SrMgLiSi2 (P42/mmc), on the lattice of SrMgZnSi2 | GGA-PBEsol | compression modulus: 59 GPa
CrTi<sub>4</sub>N<sub>4</sub> (I4/m) | GGA-PBEsol | compression modulus: 253 GPa
BaPb2Te3 (P-3m1) | vdW-DF2 | compression modulus: 33 GPa
Bi<sub>8</sub>Al<sub>3</sub>Ga<sub>5</sub> (Amm2) | PET-OMAD-S (machine-learned potential) | compression modulus: 40 GPa
CuCo<sub>4</sub>Ti (F-43m) | r²SCAN (remark: doubtful) | compression modulus: 177 GPa
Cd3Zn2STe4 (Cm) | PET-OMat-S (machine-learned potential) | compression modulus: 40 GPa
ZrS (P4/nmm) | GGA-PBEsol | compression modulus: 139 GPa
GaInCu<sub>2</sub>Se<sub>2</sub>Te<sub>2</sub> (C2) | r²SCAN | compression modulus: 57 GPa
CrKS<sub>2</sub>O<sub>8</sub> (P-3) | MACE-MPA-0 (machine-learned potential) | compression modulus: 34 GPa
RbPrTe2 (R-3m) | SevenNet-0 (machine-learned potential) | compression modulus: 21 GPa
TaCo3Al2 (P4/mmm) | MACE-MPA-0 (machine-learned potential) | compression modulus: 196 GPa
Cd<sub>5</sub>TaSc<sub>4</sub> (P4/mmm) | HSE | compression modulus: 78 GPa
CoIr<sub>2</sub>Ta (Amm2), lattice parameters set to MoIr<sub>2</sub>Co values | GGA-PBEsol | compression modulus: 378 GPa
YLu3Cu4C4 (Cmmm) | SevenNet-l3i5 (machine-learned potential) | compression modulus: 131 GPa
NiPtFeMn (Imm2) | GGA-PBEsol | compression modulus: 180 GPa
BiBaCs (P4/nmm), P = 3 GPa | HSE | compression modulus: 22 GPa
NbLiTe<sub>2</sub> (P6<sub>3</sub>/mmc) | r²SCAN | compression modulus: 54 GPa
Ti3Co4 (I4/mmm) | EAM (force field) | compression modulus: 139 GPa
PdNiSn6 (P-1) | PET-OMat-S (machine-learned potential) | compression modulus: 62 GPa
B2 LaMg (Pm-3m) | MACE-MPA-0 (machine-learned potential) | compression modulus: 38 GPa
CoMgCl<sub>3</sub>I (P1) | PET-OMat-S (machine-learned potential) | compression modulus: 5 GPa
LuLaP<sub>2</sub> (R-3m) | MACE-MPA-0 (machine-learned potential) | compression modulus: 84 GPa
Sc<sub>2</sub>AgLiSe<sub>4</sub> (I-4) | HSE | compression modulus: 38 GPa
CuCaSr<sub>4</sub> (P4/mmm) | HSEsol | compression modulus: 15 GPa
Nb3TiB2Sn2 (P3m1), on the lattice of Nb3TiC2Sn2 | r²SCAN | compression modulus: 179 GPa
SrAu5 (P6/mmm) | GGA-PBEsol | compression modulus: 114 GPa
In<sub>2</sub>Ir (Fm-3m), lattice parameters set to IrPb<sub>2</sub> values | vdW-DF2 | compression modulus: 26 GPa
PtSnSSe<sub>3</sub> (Pm) | HSE06+D3 | compression modulus: 36 GPa
Al<sub>4</sub>Si<sub>2</sub>SeS (Aem2) | PET-OMAD-S (machine-learned potential) | compression modulus: 62 GPa
HfSi<sub>5</sub>N<sub>8</sub> (F-43m) | GFN1-xTB (tight binding) | compression modulus: 207 GPa
AsNi2GaO6 (R3) | MACE-MPA-0 (machine-learned potential) | compression modulus: 199 GPa
RhMnP (P-62m) | GGA-PBEsol | compression modulus: 209 GPa; vs experiment: bulk modulus 213.5 GPa (high-pressure X-ray diffraction)